Calculated properties

formula	space group	theory	volume [Å^3/atom]	experimental value
PrH$_{2}$ (praseodymium dihydride)	Fm-3m, no. 225	r2SCAN+rVV10	14	volume = 13.99 Å³/atom (diffraction)
A15 AuTi$_{3}$	-	PBE+D3	16	volume = 16.54 Å³/atom (diffraction)